DFT results

With PBE, we obtain for Sn8AuPd (#21) ((001) biaxial strain, ε = -1%) a volume of 26.0 Å³/atom.
Calculations on ordered Ta1.5Nb0.5S5 (#99) with PBEsol yield a calculated energy gap of 0.00 eV.
Calculations on ordered Sc0.5Al0.5N (#141) ((001) biaxial strain, ε = +1.6%) with PBEsol yield a calculated energy gap of 0.93 eV.
With SCAN, we obtain for InAg (#156) ((0001) biaxial strain, ε = +0.8%) (remark: doubtful: the k-mesh, or the interpolation on it, may be too coarse) a density of electronic states g(E) within roughly 0.2 eV on either side of the Fermi level of 0.322 states/eV per atom.
Calculations on CaHfCu10 (P6/mmm) with PET-OMat-S (machine-learned potential) yield a K0 of 114 GPa.
With r²SCAN+rVV10, we obtain for GeSb2Te4 (R-3m) a density of 6.682 g/cm³, an average nearest-neighbour interatomic distance of 2.992 Å, an a-axis length of 4.269 Å, a c-axis lattice parameter of 39.03 Å and a shortest interatomic distance involving Ge of 2.947 Å. Experiment gives it a density of 6.467 g/cm³ (stable, layered, calculated from lattice parameters) and a = 4.252, c = 41.13 Å (21-layer polytype, powder, X-ray diffraction).
With PET-OMat-S (machine-learned potential), we obtain for ZnPt (P213) a volume of 15.0 Å³/atom. Experimentally, ZnPt (P4/mmm) has a volume of 14.40 Å³/atom (diffraction).
With MACE-MPA-0 (machine-learned potential), we obtain for SnIn (#67) (external pressure of 1 GPa) (remark: doubtful: it relaxed to a cell whose proportions differ from the given one's by over 8%) a lowest zone-center optical phonon frequency (negative if imaginary) of 31.01 cm-1.
With PBE, we obtain for cubic Cs3Sb (uniaxial strain ε = -2.4% along [110]) a me* of 0.23 mₑ.
Calculations on CdCaAsI (#25) (external pressure of 1 GPa) with PBE yield a calculated smallest direct gap of 1.417 eV.
With PBE, we obtain for HgSnSTe (P4/mmm) (at 1.5 GPa) an a-axis length of 4.115 Å, a c-axis lattice parameter of 6.271 Å, a density of 7.490 g/cm³ and an average nearest-neighbour interatomic distance of 2.910 Å.
Calculations on rutile HfO2 (#136) with PW91 yield a volume of 12.7 Å³/atom. When HfO2 (P21/c) is measured, the volume is 11.53 Å³/atom (diffraction).
Calculations on InBSb2 (P-4m2) (+1% biaxial strain in the (001) plane) with PET-OMAD-S (machine-learned potential) yield a lowest zone-center optical phonon frequency (negative if imaginary) of 72.19 cm-1.
Calculations on LuLiCs2Cl6 (#166) with LDA yield a hole effective mass (harmonic mean over directions) of 1.713 mₑ.
Calculations on W2CuMgO8 (#3) with PBE yield a density of electronic states g(E) within roughly 0.4 eV on either side of the Fermi level of 0.212 states/eV per atom, a spin polarisation of the electronic states near the Fermi level of -82.56 % and a maximum site-projected spin moment of 0.623 μ_B.
With LDA, we obtain for ZnTe a calculated smallest direct gap of 1.331 eV. Measurements on ZnTe (F-43m) find a band gap of 2.3 eV (300 K).
With PBE+D3(BJ), we obtain for Al2B4N3P3 (#8) ((001) biaxial strain, ε = -2%) a density of electronic states g(E) within roughly 0.4 eV on either side of the Fermi level of 0.090 states/eV per atom, a strain energy of 8.160 meV atom⁻¹ and an average of the two in-plane principal stresses (tension taken as positive) of -5.068 GPa.
Calculations on CsCl-type AgF ((001) biaxial strain, ε = +2%) with PBEsol yield a density of 8.048 g/cm³, an average nearest-neighbour interatomic distance of 2.572 Å, a d_min(F–first shell) of 2.572 Å, a longest F bond length in the first coordination shell of 2.572 Å and an ε⊥ (normal to the (001) plane) of -2.271 %. Measurements on unstrained AgF (Fm-3m) find a density of 7.076 g/cm³ (293 K).
With PBE, we obtain for ZrPbO3 (#38) an a-axis length of 4.163 Å, a b of 5.925 Å, a c-axis lattice parameter of 6.081 Å, a density of 7.670 g/cm³, an average nearest-neighbour interatomic distance of 2.110 Å and a d_min(Zr–first shell) of 2.025 Å. In the lab, ZrPbO3 (Amm2) shows a = 4.134, b = 5.89, c = 5.897 Å (diffraction, on the paper's own axes). In the lab, ZrPbO3 (Pbam) shows a density of 8.3 g/cm³.
Calculations on In2GaAlS6 (Cm) with PBE+D3 (remark: doubtful: it includes the strain energy of another functional's geometry) yield a formation energy per atom of -0.76 eV/atom.
Calculations on WSiC2 (#156) ((0001) biaxial strain, ε = -3.6%) with SevenNet-l3i5 (machine-learned potential) yield a strain energy of 39.62 meV atom⁻¹ and an average of the two in-plane principal stresses (tension taken as positive) of -12.92 GPa.
Calculations on ThIr2Si2 (P4/nmm) with SevenNet-0 (machine-learned potential) yield a lowest zone-center optical phonon frequency (negative if imaginary) of 45.43 cm-1.
Calculations on SnGeSb4Se8 (#12) with rVV10 yield an average first-shell bond length around the Se site of 2.958 Å.
Calculations on SbB4As5 (#160) with GFN1-xTB (tight binding) yield a lowest zone-center optical phonon frequency (negative if imaginary) of 50.45 cm-1.